First-principles data

## FeAl5 in Pmma, (001) surface, 6.9 Å thick layer
r²SCAN+rVV10 results
work function: 4.35 eV

## MnAu3, (100)-oriented slab, around 8 angstroms thick, outermost gold swapped out for silver
DFT (PBEsol) results
work function: 4.42 eV

## Be6NiZn in R-3m, (11-20) surface, 3.7 Å thick layer
r²SCAN+rVV10 results
work function: 5.00 eV

## Fe in Fm-3m, (001) surface, 3.4 Å film
vdW-DF-C09 results
work function: 4.66 eV
measured: Fe (Im-3m): work function 4.67 eV ((001) face)

## YbPt2B in P6_222, (11-20) surface, 8.9 Å thick layer
DFT (r2SCAN) results
work function: 3.89 eV

## CaLaPdAu in F-43m, (110) surface, 5.1 Å film
hybrid DFT (HSE06) results
work function: 2.62 eV

## Ta4PtNi in P4/mcc, (101) surface, 7.8 Å thick layer
hybrid DFT (HSE06) results
work function: 4.38 eV

## Zr5NbC5 in C2/m, (100) surface, 9.8 Å thick layer
r²SCAN+SOC results
work function: 3.26 eV

## MnAlSi in I4mm, (110) surface, 6.4 Å thick layer
optPBE-vdW results
work function: 4.53 eV

## MnNiP in P4/nmm, (100) surface, 8.4 Å film
MS-B86bl results
work function: 4.45 eV

## Hf2CrRh in P4/mmm, (110) surface, 9.0 Å thick layer
DFT (PBEsol) results
work function: 4.21 eV

## BaLa2Se3 in P-3m1, (10-10) surface, 7.5 Å film
DFT (PBEsol) results
work function: 3.33 eV

## Mg3Ir2RhGa3 in P-62m, (10-10) surface, 12.6 Å thick layer
DFT (PBEsol) results
work function: 4.28 eV

## La6InSn2 in P-62m, (10-10) surface, 15.0 Å thick layer
hybrid DFT (HSE06) results
work function: 2.70 eV

## Ti5O2, (001)-oriented slab, thickness ≈ 8 Å
rev-vdW-DF2 results
work function: 2.96 eV

## LaCuGe2 in Cmcm, (001) surface, 8.4 Å film
DFT (r2SCAN) results
work function: 3.72 eV

## Y3CoAl3Sn2 in P-62m, (10-10) surface, 6.2 Å thick layer
rMS-RPBEl results
work function: 3.52 eV

## TaNi2Al3 in P4/mmm, (110) surface, 6.1 Å thick layer
DFT (r2SCAN) results
work function: 4.59 eV

## MgScIr2Ga2, (11-20) film, about 9 Å thick, with Ge for the outermost Ga
DFT (PBEsol) results
remark: doubtful
work function: 4.40 eV

## Ti2Sn3Se10 in C2/m, two-dimensional structure, 1 monolayer
HSE06+D3(BJ) results
work function: 6.11 eV

## Ta2VFe in Fm-3m, (110) surface, 8.7 Å film
hybrid DFT (HSE06) results
work function: 4.70 eV

## Sc3Au2Cu in P4/mmm, (110) surface, 7.0 Å thick layer
DFT (PBEsol) results
work function: 3.63 eV

## Pd6Ge2Sb in P-62m, (10-10) surface, 6.2 Å thick layer
DFT (PBEsol) results
work function: 4.70 eV

## AuZn5 in P2_1/m, (010) surface, 8.0 Å thick layer
DFT (r2SCAN) results
work function: 3.88 eV